BaBe2(BO3)F3 (P63): theory against experiment

Volume. Calculations give 11.76 Å³/atom with DFT-r2SCAN and 11.51 Å³/atom with r2SCAN+rVV10. In the lab it is 11.75 Å³/atom (153 K, diffraction).